DFT results

| Crystal | Space group | System | Functional | Remark | Result | measured |
|---|---|---|---|---|---|---|
| In5P2As3 | Imm2 | -0.75% biaxial strain in the (010) plane | r2SCAN | - | cell parameter a 4.231 Å; lattice parameter b 21.43 Å; unit-cell parameter c 5.975 Å; density 5.277 g/cm^3; mean nearest-neighbor separation 2.583 Å; shortest center-to-vertex distance in the In coordination polyhedron 2.559 Å | - |
| NaBiZr2O6 | P4mm | - | r2SCAN | - | volume per atom 14.4 Å3/atom | - |
| AlIn2As3 | P3m1 | uniaxial strain ∥ [11-20]: -2.4% | PBE | - | total energy per atom referenced to zero strain 3.755 meV/atom; tension-positive uniaxial stress -1.878 GPa | - |
| Al6Cu2CoMn3 | P4/mmm | under 20 GPa | SevenNet-0 (machine-learned potential) | - | volume per atom 11.5 Å3/atom | - |
| Pd2V2GeSi3 | Pm | - | PET-OMat-S (machine-learned potential) | - | GH 68.72 GPa; VRH-averaged elastic modulus E 177.5 GPa; ν_VRH 0.291; aggregate compressional wave velocity VP 5.963 km s⁻¹; polycrystalline transverse sound velocity 3.236 km s⁻¹; Debye temperature derived from elastic moduli 436.7 K | - |
| RuCu4 | R-3m | - | LDA | - | DOS within ~0.2 eV of EF 0.674 states/eV per atom | - |
| Ti2MnAs2O10 | P2_1/c | - | PBE+U | - | maximum local spin moment 4.610 Bohr magnetons | - |
| Hf3Ti3PtAl2 | Amm2 | - | RPBE | - | volume per atom 19.2 Å3/atom | - |
| Pb2SSe | - | sheet | LDA | doubtful | electron affinity (EA) 3.34 eV | - |
| magnesium silicon nitride | P3m1 | under biaxial strain of +1.5% in the (0001) plane, other dimensions fixed | PBE | - | total energy per atom referenced to zero strain 5.707 meV/atom; direction-averaged in-plane stress σip (positive for tension) 5.404 GPa | - |
| SnGeSb4Te8 | - | sheet | PBE | - | directional harmonic mean hole mass ⟨1/mh*⟩⁻¹ 0.412 m0 | - |
| Nb3SnPb2O9 | P4/mmm | - | MACE-MPA-0 (machine-learned potential) | without LO-TO splitting | top zone-centre optical mode 468 cm⁻¹ | - |
| Cu2AlGaO4 | P-3m1 | -1% biaxial strain in the (0001) plane | TPSS | - | average electron effective mass 0.53 m0 | - |
| PdPtSi | F-43m | [001] axis strained by +3%, remaining dimensions unchanged | PBE | doubtful: differences from other cells or methods may come from unequal k-meshes, smearings or other settings; without LO-TO splitting | top zone-centre optical mode 296 cm⁻¹ | - |
| RePb2LiO6 | Fm-3m | - | MACE-MPA-0 (machine-learned potential) | - | GH 25.39 GPa; VRH-averaged elastic modulus E 68.79 GPa; single-crystal elastic constant C11 99.40 GPa; single-crystal elastic constant C12 68.78 GPa; single-crystal elastic constant C44 35.62 GPa; ν_VRH 0.355 | - |
| W2MoTa | F-43m | - | PBEsol | - | DOS within ~0.2 eV of EF 0.423 states/eV per atom; Fermi-surface average of vF 7.629 10⁵ m/s; GH 128.0 GPa; VRH-averaged elastic modulus E 334.3 GPa; single-crystal elastic constant C11 491.1 GPa; single-crystal elastic constant C12 184.4 GPa | - |
| Cs2SrGeI6 | P4/mmm | at 1.5 GPa | PBE+D3 | - | volume per atom 44.7 Å3/atom | - |
| CdAg2Au | Fm-3m | - | r2SCAN | - | DOS within ~0.2 eV of EF 0.268 states/eV per atom; Fermi-surface average of vF 14.03 10⁵ m/s; single-crystal elastic constant C11 98.92 GPa; single-crystal elastic constant C12 110.3 GPa; single-crystal elastic constant C44 55.22 GPa | - |
| Ti2ZrPb3O9 | P4mm | +1.5% isotropic strain within the (001) plane | SevenNet-l3i5 (machine-learned potential) | - | total energy per atom referenced to zero strain 1.499 meV/atom; direction-averaged in-plane stress σip (positive for tension) 1.026 GPa | - |
| manganese titanate-II | - | under biaxial strain of +3% in the (0001) plane, other dimensions fixed | PBE | doubtful | directional harmonic mean hole mass ⟨1/mh*⟩⁻¹ 5.282 m0 | - |
| Hf2Y2O5Se2 | I4/mmm | under 4 GPa | PBEsol | - | average electron effective mass 0.55 m0 | - |
| Al3InN4 | Cm | - | PBEsol | doubtful | directional harmonic mean hole mass ⟨1/mh*⟩⁻¹ 0.811 m0 | - |
| BaSrIrO4 | I4mm | -4.5% uniaxial strain along [100] | MACE-MPA-0 (machine-learned potential) | - | total energy per atom referenced to zero strain 14.43 meV/atom; tension-positive uniaxial stress -7.401 GPa | - |
| ordered In0.5Ga0.5N | R3m | - | HSE06 | - | calculated Eg 1.09 eV | In0.5Ga0.5N (alloy, wurtzite, P63mc): band gap = 1.75 eV (film, 295 K, optical absorption) |